compound	space group	method	calculated energy band gap [eV]	measured
PdSeS	P2₁2₁2₁, #19	HSE06 hybrid DFT	0.81	PdSeS (PdS2 type): band gap = 0.65 eV
Sr₂La₆O₉	R3̄m, #166	r2SCAN meta-GGA	0.00	-
Cs2As3	Fddd	HSE06 hybrid DFT	1.29	-
Ba2PbO4	Cmce	HSE06 hybrid DFT	2.58	Ba2PbO4 (I4/mmm): band gap = 1.45 eV (powder, diffuse reflectance)
InGaAs₂	Pna2₁, #33	HSE06 hybrid DFT	0.90	Ga0.5In0.5As (alloy): band gap = 0.8 eV (polycrystal, 100 K, direct, n = 5e16 to 2.5e18 cm-3, photoconductivity)
quicklime	P6₃/mmc, #194	HSE06 hybrid DFT	5.04	CaO (rocksalt, Fm-3m): band gap = 6.9 eV
PbCr₂Sn₃O₈(PO₄)₄	P1, #1	HSE06 hybrid DFT	3.57	-
NaAlSiTeSe2S	P1	HSE06 hybrid DFT	2.85	-
HgZnSeS	R3m, #160	HSE06 hybrid DFT	1.23	-
ScAl₃F₁₂	R3̄c, #167	HSE06 hybrid DFT	9.45	-
Y₂Zn₂S₅	P4̄m2, #115	r2SCAN meta-GGA	1.04	-
magnesium orthostannate	P4₁22, #91	HSE06 hybrid DFT	4.79	-
K₂PtP₂	Cmcm, #63	r2SCAN+rVV10	0.00	-
NbReO₆	P2₁, #4	HSE06 hybrid DFT	3.22	-
LaYMgO4	I4mm	HSEsol	4.45	-
beta-indium monoselenide	-	r2SCAN meta-GGA	0.95	band gap = 1.34 eV (as the energy of the lowest free exciton, at 17 K, by optical absorption, on a single crystal)
InGa₂Al₃As₆	P31m, #157	HSE06 hybrid DFT	1.60	-
NiCu₂₆Ge₃	Pm, #6	DFT (PBEsol)	0.00	-
RbCa₂AsBr₂	P3̄m1, #164	r2SCAN+rVV10	1.66	-
TiWFe₄BeSi	I4₁md, #109	HSE06 hybrid DFT	1.09	-
Li₂C₆(CO₃)	P3̄c1, #165	r2SCAN+rVV10	0.00	-
GdUO₄	I4₁/amd, #141	HSE06 hybrid DFT	2.30	-
Na₂AgAuO₂	Fmmm, #69	HSEsol	2.39	-
SbAsTe₃	C2/m, #12	r2SCAN+rVV10	0.60	-
Sn₁₂Ge₁₁TeO₄₈	P2/m, #10	B3LYP	1.88	-
wurtzite beryllium selenide	-	r2SCAN meta-GGA	3.71	BeSe (F-43m): band gap = 4.2 eV
BaHfGe2O7	P21/c	r2SCAN meta-GGA	4.58	-
Ce₄CuO₉	Fmmm, #69	HSE06 hybrid DFT	2.70	-
alpha-BeCl2	Ibam	HSE06+D3	7.88	-
MnZr₃Se₇	P3̄, #147	HSE06 hybrid DFT	1.17	-
copper(I) vanadate	I4̄2m, #121	HSE06 hybrid DFT	1.82	optical gap = 1.17 eV (roughly, at an unstated temperature, by diffuse reflectance, on a powder)
Li2SrCdAs2	P-3m1	G0W0 with spin-orbit coupling	1.11	-